{"compound": "T-yttrium niobate", "system": "at a pressure of 2 GPa", "method": "mTASK", "theoretical direct band gap [eV]": 5.301, "expt.": "YNbO4 (monoclinic fergusonite, C2/c) at ambient pressure: band gap 4.56 eV (powder, 300 K, diffuse reflectance)"}
{"compound": "C6HCl2N3O6", "space_group": "C2", "system": "at 1.5 GPa", "method": "GW (G₀W₀@r²SCAN)", "theoretical direct band gap [eV]": 5.222}